Calculated properties

- α-SnS [Pnma], sheet, 2 layers: rev-vdW-DF2 electron affinity 3.49 eV [experiment: SnS (Pnma): electron affinity = 3.65 eV (single crystal, 300 K, XPS and IPES)]
- monoclinic HNaO, neutral oxygen vacancy defect (VO), 24 atoms/cell: DFT (PBEsol) mean outward shift of the defect site's first shell of neighbours -0.767 Å, largest shift of a host atom 0.767 Å
- Sb4Se3Te3(010) slab [C2/m, monoclinic], d_slab = 4.2 Å: hybrid DFT (HSE06) theoretical band gap 2.09 eV [experiment: bulk Sb2Se1.5Te1.5 (alloy): optical gap = 0.09 eV (optical properties)]
- AlGa2N3(11-20) slab [P3m1, trigonal], d_slab = 6.3 Å: DFT (PBEsol) surface energy 2.07 J/m²
- MnS2 [P-1, triclinic], isolated sheet, 2-layer stack: DFT (LDA) theoretical band gap 0.50 eV [experiment: bulk MnS2 (Pa-3): band gap = 2.0 eV (approximate value quoted from Zhou et al.)]
- F8Mg3Zn [C2/m, monoclinic], sodium dopant on a magnesium site (NaMg) (site 2 of 2), dopant: Na, 16.7%: DFT (PBEsol) net spin moment of the cell 1 μB, largest spin moment on one atom 0.205 μB
- GaAl2Sb3 [P3m1], (11-20) surface, 8.8 Å film: PBE+D3 ionization potential 4.75 eV
- BiIn(100) slab [P4/nmm, tetragonal], d_slab = 7.3 Å: DFT (PBEsol) mean distance to the nearest neighbour 3.187 Å, distance between the film's outermost nuclei 4.787 Å, shortest distance between two atoms 3.127 Å
- S3Sb2 [Pnma, orthorhombic], isolated sheet, 2-layer stack: HSE06@PBE electron affinity 3.93 eV
- LaN3O6 [R3m, rhombohedral], carbon dopant on a nitrogen site (CN), dopant: C, 16.7%: rSCAN net spin moment of the cell 1 μB, largest spin moment on one atom 0.336 μB
- YTaO4 [P21/c], (001) surface, 11.3 Å film: MACE-MPA-0+D3(BJ) (machine-learned potential) surface energy 1.37 J/m²
- 1T-HfS2, isolated sheet, 1 monolayer: DFT (LDA) theoretical band gap 1.06 eV [experiment: bulk HfS2 (1T layered, P-3m1): band gap = 2.0 eV]
- Mo2NbP4Ta [Amm2, orthorhombic], hafnium dopant on a molybdenum site (HfMo) (site 1 of 2), 1 out of 6: vdW-DF-cx density of states within about 0.4 eV of the Fermi level 0.356 states/eV per atom
- LuSi2TaO8 [I-4m2]: DFT (PBE) volume 10.9 Å³ per atom
- IrV, (110)-oriented film, thickness ~8 Å, Pt replacing the outermost Ir atoms: DFT (PBE) density of states within about 0.2 eV of the Fermi level 1.257 states/eV per atom, spin polarisation near the Fermi level 4.63 %, largest spin moment on one atom 0.562 μB
- GeO4Ti [Cmmm, orthorhombic]: RPBE theoretical band gap 1.25 eV